Calculated properties

matlockite-type SrFBr in P4/nmm, (100) surface, 4.2 Å film / DFT-PBE / VBM depth below vacuum: 7.28 eV
ordered Hf0.5Ti0.5S2 in P2/m, #10, ultrathin sheet, number of layers: 2 / DFT-PBE / VBM depth below vacuum: 6.01 eV
InAl2Sb3(100) slab in Imm2, #44, 4.4-Å-thick slab / DFT-PBEsol / VBM depth below vacuum: 5.04 eV
WS2 in P63/mmc, #194, ultrathin sheet, number of layers: 2 / vdW-DF / VBM depth below vacuum: 5.65 eV; vs experimental value: WS2 (R3m): ionisation energy = 5.74 eV (film, 1 layer)
Ga2AlAs3(010) slab in Imm2, #44, 12.1-Å-thick slab / r²SCAN+D4 / VBM depth below vacuum: 5.36 eV
Mg2CdZnO4(110) slab in P4mm, #99, 11.1-Å-thick slab / DFT-PBE / VBM depth below vacuum: 4.73 eV
Ga6Te3SeS2, ultrathin sheet / DFT-HSE06 (remark: doubtful) / VBM depth below vacuum: 5.79 eV
Na3Cl2Br(110) slab in I4/mmm, #139, 11.4-Å-thick slab / DFT (LDA) / VBM depth below vacuum: 6.83 eV
CuSbS2(100) slab in Pnma, #62, 15.0-Å-thick slab / DFT-PBEsol / VBM depth below vacuum: 5.11 eV; vs experimental value: CuSbS2 (Pnma): ionisation energy = 4.98 eV (XPS)
Sb2Te3 in R-3m, sheet, 1 layer / DFT (LDA) / VBM depth below vacuum: 5.11 eV
ordered PbTe0.5S0.5(110) slab in P4/mmm, #123, 12.6-Å-thick slab / HSE06@PBE / VBM depth below vacuum: 4.76 eV
zincblende CdTe(110) slab, 13.6-Å-thick slab / DFT-PBE / VBM depth below vacuum: 5.29 eV; vs experimental value: ionisation energy = 5.78 eV ((110) face, photothreshold)
Zn2SSe in R3m, (11-20) surface, 3.9 Å film / HSE06@PBE / VBM depth below vacuum: 6.68 eV
β-Ge3N4(0001) slab in P63/m, #176, 4.6-Å-thick slab / DFT-PBEsol / VBM depth below vacuum: 6.14 eV
LiGaS2(110) slab in I-42d, #122, 10.0-Å-thick slab / HSE06@PBE / VBM depth below vacuum: 7.08 eV
BN in Fmm2, sheet, 2 layers / LAK / VBM depth below vacuum: 5.98 eV